{"formula": "(CO2)(BrCl)", "sg": "P21", "xc": "HSE06+D3", "formation energy from the elements [eV/atom]": -0.8}
{"formula": "V4Al", "sg": "I4/mmm", "xc": "DFT-r2SCAN", "V/N [Å³ per atom]": 14}
{"formula": "LiInSn2", "sg": "P212121", "xc": "DFT-r2SCAN", "density [g/cm^3]": 5.08, "decomposition energy (negative if stable) [meV per atom]": 77, "atomisation energy per atom [eV/atom]": 2.77}
{"formula": "BaMgF4", "sg": "Cmc21", "expt.": "optical gap 9.5 eV (absorption onset from transmission and excitation spectra)", "xc": "PBE0", "theoretical energy gap [eV]": 9.9}
{"formula": "CsBF4", "sg": "P4/n", "expt.": "CsBF4 (Pnma): volume 18.12 Å³/atom (diffraction)", "xc": "DFT-HSE06", "V/N [Å³ per atom]": 18}
{"formula": "NbMoB4", "sg": "P6/mmm", "xc": "DFT-PBE", "formation energy from the elements [eV/atom]": -0.5}
{"formula": "Rb4PdC16Cl6", "sg": "Cm", "xc": "a learned potential, on a structure that the potential relaxed and DFT didn't", "MLIP-relaxed volume (no DFT relaxation) [Å³ per atom]": 18.34, "ΔE_f with both energy and relaxation from an ML potential instead of DFT [eV/atom]": -0.722, "ΔE_MLIP vs. competing phases (MLIP-relaxed, not DFT-relaxed) [meV per atom]": 32}
{"formula": "Ba4AuPbBi", "sg": "I212121", "xc": "DFT-PBE", "magnetic moment per atom [μB per atom]": 0.0}
{"formula": "KNbSe2", "sg": "P63/mmc", "xc": "DFT-HSE06", "theoretical energy gap [eV]": 1.2}
{"formula": "MoBr3", "sg": "C2/m", "expt.": "MoBr3 (Pmmn): volume 28.70 Å³/atom (298 K, diffraction)", "xc": "rev-vdW-DF2", "V/N [Å³ per atom]": 26}
{"formula": "Ba3Ag3Bi2Sb", "sg": "P3m1", "xc": "DFT-HSE06", "theoretical E_g (direct) [eV]": 0.26, "density [g/cm^3]": 7.10}
{"formula": "NaNiF4", "sg": "Cmc21", "xc": "r²SCAN+U", "V/N [Å³ per atom]": 12}
{"formula": "LiZn2InSe4", "sg": "P-42m", "xc": "evGW0", "theoretical energy gap [eV]": 2.5}
{"formula": "LiGdPdGe", "sg": "F-43m", "xc": "DFT-PBE", "formation energy from the elements [eV/atom]": -0.7}
{"formula": "Ni4CuZn3", "sg": "P4/mmm", "xc": "DFT-r2SCAN", "formation energy from the elements [eV/atom]": -0.2}
{"formula": "LiMg2PCl2", "sg": "P-3m1", "xc": "r²SCAN+rVV10", "magnetic moment per atom [μB per atom]": 0.0}
{"formula": "Cs2HfTe3", "sg": "C2/c", "xc": "r²SCAN+rVV10", "density [g/cm^3]": 5.23, "atomisation energy per atom [eV/atom]": 3.85}
{"formula": "CaCO2(SO4)", "sg": "C2/c", "xc": "DFT-r2SCAN", "density [g/cm^3]": 2.45, "decomposition energy (negative if stable) [meV per atom]": 64, "atomisation energy per atom [eV/atom]": 5.29}
{"formula": "Li3Ni4Al3O10", "sg": "P2/m", "xc": "r²SCAN+U", "density [g/cm^3]": 4.83, "decomposition energy (negative if stable) [meV per atom]": 13}
{"formula": "CsNaPtAs2", "sg": "Cmcm", "xc": "r²SCAN+rVV10", "formation energy from the elements [eV/atom]": -0.6}
{"formula": "GaBP2O8", "sg": "I-4", "xc": "DFT-r2SCAN", "V/N [Å³ per atom]": 12}
{"formula": "LiSiBO4", "sg": "I-4", "xc": "DFT-r2SCAN", "theoretical E_g (direct) [eV]": 7.83}
{"formula": "Tl5AuI4", "sg": "P4/m", "xc": "r²SCAN+rVV10", "V/N [Å³ per atom]": 34}
{"formula": "RuTcCl6", "sg": "P-31m", "xc": "r²SCAN+rVV10", "formation energy from the elements [eV/atom]": -0.9}
{"formula": "CrF3", "sg": "Fddd", "xc": "r²SCAN+rVV10", "theoretical E_g (direct) [eV]": 3.21}
{"formula": "RbTlHg2Br6", "sg": "P21/m", "xc": "r²SCAN+rVV10", "formation energy from the elements [eV/atom]": -0.9}
{"formula": "Lu2O3", "sg": "R-3c", "expt.": "Lu2O3 (I213): volume 13.94 Å³/atom (diffraction)", "xc": "r²SCANh", "V/N [Å³ per atom]": 14}
{"formula": "Sr3ZnS4", "sg": "R3m", "xc": "r²SCAN+rVV10", "magnetic moment per atom [μB per atom]": 0.0}
{"formula": "SrZn2P2", "sg": "P-3m1", "xc": "DFT-PBE", "formation energy from the elements [eV/atom]": -0.7}
{"formula": "rhombohedral LaFeO3", "expt.": "LaFeO3 (Pnma): volume 12.10 Å³/atom (50 K, diffraction)", "xc": "r²SCAN+U+rVV10", "V/N [Å³ per atom]": 12}
{"formula": "ScCo4Pd", "sg": "P63mc", "xc": "DFT-r2SCAN", "density [g/cm^3]": 8.22, "decomposition energy (negative if stable) [meV per atom]": 77, "atomisation energy per atom [eV/atom]": 4.73, "D(E_F) [per eV per atom]": 0.65}
{"formula": "Li6Si2O7", "sg": "P-421m", "xc": "r²SCAN+rVV10", "magnetic moment per atom [μB per atom]": 0.0}